First-principles data

1. ZnP4 (space group P41212): HSE06@PBE theoretical band-gap energy 1.57 eV
2. GeSi3 (space group R3m), +2% biaxial strain in the (0001) plane, other dimensions held: GW (G₀W₀@PBE) theoretical band-gap energy 0.96 eV
3. rutile-type ZrO2 (space group P42/mnm), -1.2% biaxial strain in the (100) plane: AM05 theoretical band-gap energy 3.48 eV; vs lab value: ZrO2 (phase not stated): band gap 5.8 eV (gate oxide)
4. Ga5AlPAs5 (space group P3m1), +1.5% strain along [1-100], no Poisson relaxation: GGA-PBE theoretical band-gap energy 0.35 eV
5. Ce2O2Te (cerium oxytelluride) (space group I4/mmm): GGA-PBE theoretical band-gap energy 0.00 eV; vs lab value: optical gap 2.1 eV (roughly, at an unstated temperature, from a diffuse-reflectance Tauc plot, on a powder)
6. Ge3Si (space group P-6m2), +1.5% axial strain in the [0001] direction: DFT-LDA (remark: doubtful: the gap is so narrow that the bands may be crossed or inverted) theoretical band-gap energy 0.04 eV
7. AuZnAl (space group F-43m): GGA-PBE theoretical band-gap energy 0.00 eV
8. TiMo3N2 (space group Imm2), under +2.25% shear between [010] and [100]: optB88-vdW theoretical band-gap energy 0.00 eV